Calculated properties

* WCl3 in R-3: HSE06 bandgap calculated with the HSE06 hybrid functional 3.29 eV
* PaPtSi in P3m1, trigonal: r2SCAN heat of formation -1.1 eV atom⁻¹
* pseudo-hollandite RbCr₅Se₈: r2SCAN max. atomic moment 2.95 Bohr magnetons, magnetization 0.57 T, energetic preference for ferromagnetism over the lowest-lying alternative ordering 2 meV per magnetic atom
* VMoO3 in R3c: r2SCAN+U max. atomic moment 1.63 Bohr magnetons, magnetization 0.00 T, energetic preference for ferromagnetism over the lowest-lying alternative ordering -93 meV per magnetic atom
* MgHf₄OsRh₄ in R-3m, rhombohedral: PBE heat of formation -0.8 eV atom⁻¹
* ThCr2Si2-type TlCo₂Se₂: r2SCAN+rVV10 volume 20 A^3/atom [measured: volume = 19.73 Å³/atom (diffraction)]
* NbVGeC in P-3m1, trigonal: r2SCAN volume 13 A^3/atom
* La₂Pt₂GeSi₅ in P4mm, tetragonal: PBEsol D_calc 7.99 g/cm^3, electronic DOS g(EF) 0.27 per eV per atom
* CdCoMnSe4 in Imma: r2SCAN heat of formation -0.5 eV atom⁻¹
* LiPtGe₄ in I4/mcm, tetragonal, no spin: r2SCAN D_calc 8.18 g/cm^3, cohesive energy (E_coh) 3.95 eV atom⁻¹, electronic DOS g(EF) 0.30 per eV per atom
* AgBiSe₂ (silver bismuth selenide) in P-3m1, trigonal: r2SCAN+rVV10 shear modulus 18 GPa, modulus of elasticity 51 GPa
* Re₂OsAl₄Si₂ in P4/mmm, tetragonal: r2SCAN D_calc 9.85 g/cm^3, cohesive energy (E_coh) 5.75 eV atom⁻¹
* K2SnF6 in P-3m1: DD-r2SCANH with spin-orbit coupling computed energy band gap 11.8 eV
* K₂AuAlAs₂ in P4₂/m, tetragonal, temperature: 300, doping: 20: scattering in proportion to the density of states in r2SCAN with spin-orbit coupling n-type Seebeck coefficient S (n = 10²⁰ cm⁻³, T = 300 K, scattering rate ∝ DOS) -144 μV/K, Seebeck coefficient α at 300 K for 10²⁰ cm⁻³ hole doping with relaxation time τ ∝ 1/DOS 111 μV/K
* VNiSb₂ in Pmma, orthorhombic: r2SCAN max. atomic moment 2.08 Bohr magnetons, magnetization 0.00 T, abs(P(EF)) 0.0 %, energetic preference for ferromagnetism over the lowest-lying alternative ordering -275 meV per magnetic atom
* VO2(M1) in P21/c: r2SCAN+U D_calc 4.65 g/cm^3, formation energy with respect to competing phases -8 meV/atom [measured: density = 4.65 g/cm³ (monoclinic, X-ray density)]
* Tl2ZnSiSe4 in I-4: r2SCAN+rVV10 volume 27 A^3/atom
* Rb₂SiF₆ (rubidium hexafluorosilicate) in P-3m1, trigonal, no spin: r2SCAN heat of formation -3.4 eV atom⁻¹ [measured: Rb2SiF6 (Fm-3m): formation enthalpy = -2838 kJ/mol (single crystal, 298 K)]
* NaTiOF₃ in Cc, monoclinic: r2SCAN D_calc 3.02 g/cm^3, formation energy with respect to competing phases 50 meV/atom, cohesive energy (E_coh) 5.25 eV atom⁻¹
* GeSO₃F₄ in C2, monoclinic: HSE06 computed energy band gap 6.5 eV
* La5Pb3I in P63/mcm: PBE D_calc 7.89 g/cm^3, formation energy with respect to competing phases -21 meV/atom, cohesive energy (E_coh) 4.24 eV atom⁻¹, electronic DOS g(EF) 0.76 per eV per atom
* skutterudite cobalt triarsenide in Im-3, cubic: r2SCAN volume 17 A^3/atom [measured: volume = 17.20 Å³/atom (diffraction)]
* Be₃P₂ (beryllium phosphide) in I-42d, tetragonal, no spin: r2SCAN compression modulus 93 GPa
* Li₂CaGe in Fm-3m, cubic: PBE volume 18 A^3/atom
* Pb(OH)₄ in Fdd2, orthorhombic: r2SCAN+rVV10 D_calc 5.99 g/cm^3, formation energy with respect to competing phases 38 meV/atom, cohesive energy (E_coh) 3.67 eV atom⁻¹
* AgTaS₃ in Cmcm, orthorhombic: r2SCAN D_calc 6.86 g/cm^3, formation energy with respect to competing phases 0 meV/atom, cohesive energy (E_coh) 4.74 eV atom⁻¹, electronic DOS g(EF) 0.01 per eV per atom [measured: AgTaS3 (phase not stated): density = 6.82 g/cm³ (orthorhombic, layered)]
* Cr₂TiVO₈ in Imm2, orthorhombic: r2SCAN+U magnetization M 0.4 μ_B/atom
* LiClO3 in Pmn21: HSE06 computed smallest valence-to-conduction band separation at the same k-point 5.36 eV
* Ag2AuIn6 in I4/mmm: PBEsol D_calc 8.66 g/cm^3, electronic DOS g(EF) 0.35 per eV per atom
* Li4CuCl5 in P2/c: r2SCAN volume 18 A^3/atom
* Rb₃Mn₄F₁₂ in P4/mmm, tetragonal: r2SCAN+U max. atomic moment 4.06 Bohr magnetons, magnetization 0.77 T, abs(P(EF)) 100 %, energetic preference for ferromagnetism over the lowest-lying alternative ordering 14 meV per magnetic atom
* orthorhombic lanthanum borate: PBE shear modulus 47 GPa, modulus of elasticity 121 GPa